Computed values

## La2YO4Br [#123]
DFT-HSE06 results
theoretical energy band gap: 3.73 eV

## LaCoC2 [Amm2]
DFT-r2SCAN results
magnetic moment per atom: 0.00 μB per atom

## Ta2IrPtGaGe [#160]
DFT-r2SCAN results
density ρ: 13.70 g/cm3
energy above the convex hull of competing phases: 6 meV per atom
cohesive energy (E_coh): 6.60 eV atom⁻¹

## Hg2Ta2O7 [P3121]
DFT-r2SCAN results
magnetic moment per atom: 0.00 μB per atom

## WSeS [#150]
optB86b-vdW results
magnetic moment per atom: 0.00 μB per atom

## NaZnAs [P4/nmm]
G0W0 with spin-orbit coupling results
theoretical energy band gap: 1.39 eV

## ZrPt2Cu [#59], (001) face
DFT-r2SCAN results
surface energy per unit area: 1.52 J/m²

## LiIO3 [#62]
DFT-HSE06 results
theoretical energy band gap: 5.13 eV
experimental value: LiIO3 (P63): band gap 4.43 eV (experimental indirect gap at room temperature)